Computed values

Experiment gives SrZnO2 (Pnma) a volume of 13.90 Å³/atom (diffraction). With r2SCAN, we obtain for SrZnO2 (No. 166) an average volume per atom of 18.9 Å³/atom.